TiSrO3 [No. 38] (+2% biaxial strain in the (010) plane) was studied in rigid-ion Morse (force field) (remark: doubtful), where its volume equals 12.4 Å³/atom. When unstrained TiSrO3 (Pm-3m) is measured, the volume is 11.91 Å³/atom (diffraction).

TiSnBa2O6 [No. 99] (started as P4mm) was studied in SevenNet-0 (machine-learned potential), where its volume equals 14.1 Å³/atom.